Calculated properties

We ran HSE06 hybrid DFT on perovskite CaZrS3 [Pnma] and found that its calculated bandgap energy is 2.0 eV.
When LaRu2As2 [I4/mmm] (no spin) is calculated with r2SCAN meta-GGA, the ΔEf is -0.9 eV per atom.
When Cs2TcBr6 [Fm-3m] is calculated with r2SCAN+rVV10, the ΔEf is -1.4 eV per atom.
When tetragonal Rb3Mn2P2F [I4/mmm] is calculated with r2SCAN meta-GGA, the density is 3.69 g/cm³, the E_hull (compound itself excluded from the hull) is 16 meV atom⁻¹ and the atomization energy per atom is 3.23 eV per atom.
We ran r2SCAN meta-GGA on monoclinic TiV2Ni4Pt3 [C2/m] and found that its net magnetization is 0.0 μB per atom.
When monoclinic zinc metavanadate [C2] is calculated with r2SCAN+U, the V/N is 22 Å3/atom.
We ran r2SCAN meta-GGA on triclinic W3O4Cl8 [P1] and found that its calculated bandgap energy is 0.8 eV.
When monoclinic Mg5S3Cl4 [C2/m] (no spin) is calculated with r2SCAN meta-GGA, the V/N is 20 Å3/atom.
When orthorhombic Zn3Al2Te6 [Pmm2] is calculated with HSEsol, the calculated minimum direct band gap is 1.52 eV, the density is 5.19 g/cm³ and the E_hull (compound itself excluded from the hull) is 28 meV atom⁻¹.
When Cs3Cr3Te4 [P63/m] is calculated with r2SCAN+rVV10, the ΔEf is -0.7 eV per atom.
We ran HSE06 hybrid DFT on scheelite yttrium niobate and found that its calculated minimum direct band gap is 5.64 eV. As measured, YNbO4 (monoclinic fergusonite, C2/c) has a band gap of 4.55 eV (powder, UV-vis diffuse reflectance).
We ran r2SCAN meta-GGA on hexagonal Mn3Sb2As [P63/mmc] and found that its max. atomic moment is 3.88 Bohr magnetons, its saturation magnetization is 1.07 T, its magnitude of the spin polarisation P at the Fermi energy is 10 % and its min(E_non-FM) − EFM is 7 meV per magnetic atom.
We ran r2SCAN meta-GGA on hexagonal LiCu2Sn [P63/mmc] and found that its ΔEf is -0.2 eV per atom.
We ran r2SCAN+rVV10 on trigonal K2AgIrCl6 [P-3m1] and found that its calculated bandgap energy is 2.1 eV.
When rhombohedral NiGaF6 [R-3] (element: Li) is calculated with r2SCAN+U, the average Li intercalation voltage is 6.06 V and the specific capacity Q at full Li insertion is 107 mAh/g.
When orthorhombic RbNa2VO4 [Pmn21] is calculated with r2SCAN meta-GGA, the V/N is 16 Å3/atom.
When ReRu [Pmma] is calculated with r2SCAN meta-GGA, the ΔEf is -0.1 eV per atom.
We ran r2SCAN+rVV10 on CuGaSnSe4 [I-4] and found that its net magnetization is 0.0 μB per atom.
We ran HSE06 hybrid DFT on AgPb2ReO6 [P-1] and found that its calculated bandgap energy is 3.2 eV.
When K4Ag5O10 [P2/m] is calculated with r2SCAN meta-GGA (remark: the magnetic order is undecided), the net magnetization is 0.1 μB per atom.
We ran r2SCAN+U on CoSbO4 [F222] and found that its max. atomic moment is 2.99 Bohr magnetons, its saturation magnetization is 0.00 T and its min(E_non-FM) − EFM is -167.4 meV per magnetic atom.
We ran r2SCAN meta-GGA on orthorhombic CsPuO4 [Pmmm] and found that its density is 6.15 g/cm³, its E_hull (compound itself excluded from the hull) is 42 meV atom⁻¹, its atomization energy per atom is 4.90 eV per atom and its electronic density of states at the Fermi level N(EF) is 0.19 per eV per atom.
We ran r2SCAN+U on monoclinic ferric oxide [C2/m] and found that its V/N is 11 Å3/atom. Measurements on Fe2O3 (R-3c) find a volume of 10.04 Å³/atom (diffraction).
When rhombohedral Ti2SbTe2 [R-3m] is calculated with r2SCAN+rVV10, the net magnetization is 0.0 μB per atom.
We ran GGA-PBE on FeCrF6 [R-3] and found that its density is 3.52 g/cm³ and its atomization energy per atom is 4.43 eV per atom.
When hexagonal Ti5CSb3 [P63/mcm] is calculated with r2SCAN meta-GGA, the net magnetization is 0.0 μB per atom.
When orthorhombic LiHgSBr [Pmma] is calculated with GGA-PBE, the ΔEf is -0.9 eV per atom.
We ran r2SCAN+rVV10 on monoclinic Na3PaSe4 [P2/c] and found that its net magnetization is 0.0 μB per atom.
We ran HSE06 hybrid DFT on hexagonal RbTaSe3 [P63mc] and found that its calculated bandgap energy is 0.2 eV.
When tetragonal BaCd2P2 [I41/amd] is calculated with GGA-PBE, the net magnetization is 0.0 μB per atom.
When monoclinic MgBe5N4 [P2/m] is calculated with GGA-PBE, the bulk elastic modulus is 191 GPa.
When monoclinic LaLu3O6 [P21/m] is calculated with r2SCAN meta-GGA, the density is 9.28 g/cm³, the E_hull (compound itself excluded from the hull) is 41 meV atom⁻¹ and the atomization energy per atom is 7.18 eV per atom.